Calculated properties

[r²SCAN] BaTaO₃ (No. 221): V/N = 13.7 Å3/atom
[r2SCAN+SOC] ordered AgIn₀.₅Ga₀.₅Te₂ (No. 82), at 8 GPa: V/N = 28.4 Å3/atom
[HSE] ordered GeS₀.₅Te₀.₅ (No. 122): V/N = 25.8 Å3/atom
[SevenNet-l3i5 (machine-learned potential)] BaMg₂As₂O₈ (No. 148), at 3 GPa: V/N = 12.9 Å3/atom
[HSE] Au₃Ag₄ (No. 71): V/N = 17.6 Å3/atom
[r²SCAN] LiBSnO₄ (No. 82): V/N = 11.1 Å3/atom
[HSE] Ta₂Mn₂Ir₃Rh (No. 69) (remark: doubtful: it relaxed to a cell whose proportions differ from the given one's by over 8%): V/N = 15.0 Å3/atom
[GGA-PBEsol] Sr₂GeSe₄ (No. 11): V/N = 27.5 Å3/atom; vs expt.: Sr2GeSe4 (Ama2): volume = 28.70 Å³/atom (diffraction)
[PET-OMat-S (machine-learned potential)] Rb₃InI₄ (No. 65): V/N = 50.3 Å3/atom
[GGA-PBEsol] LaCoSb₂ (No. 129): V/N = 23.4 Å3/atom
[MACE-MPA-0+D3(BJ) (machine-learned potential)] K2GeAs2 (Ibam): V/N = 29.9 Å3/atom; vs expt.: volume = 30.58 Å³/atom (diffraction)
[r²SCAN] AgNO₃ (No. 167): V/N = 9.3 Å3/atom; vs expt.: AgNO3 (Pbca): volume = 12.97 Å³/atom (diffraction)
[CAM-B3LYP] BiAlO₃ (No. 99), at 20 GPa: V/N = 10.0 Å3/atom
[r²SCAN] BaTiNb2O8 (P-3m1): V/N = 17.0 Å3/atom
[r2SCAN+D3(BJ)] ordered Hf₀.₅Zr₀.₅S₁.₅Te₀.₅ (No. 156), ε_biax = +1.5% in the (0001) plane: V/N = 25.1 Å3/atom
[HSE] MgMnC₂O₆ (No. 148): V/N = 9.8 Å3/atom
[r²SCAN] BaSrZnCd3Al2Si2 (P1): V/N = 23.1 Å3/atom
[GFN1-xTB (tight binding)] ordered Ge₀.₃₇₅Si₀.₆₂₅ (No. 115), ε_biax = +1.2% in the (110) plane: V/N = 23.1 Å3/atom
[N12] CrTiSi₃C₅ (No. 156), ε_biax = +1% in the (0001) plane: V/N = 10.8 Å3/atom
[SevenNet-0 (machine-learned potential)] CaLaAu₂As₂ (No. 164): V/N = 23.5 Å3/atom
[GGA-PBEsol] GaAl3N4 (R3m), -2% biaxial strain in the (0001) plane: V/N = 10.4 Å3/atom
[r2SCAN+D3(BJ)] TiSn₃S₆Te₂ (No. 156): V/N = 24.2 Å3/atom
[BLYP] ordered CaIn₁.₅Ga₀.₅Te₄ (No. 6), ε_biax = +2.4% in the (010) plane: V/N = 40.3 Å3/atom
[GGA-PBEsol] Sr₄H₃F₅ (No. 215): V/N = 16.0 Å3/atom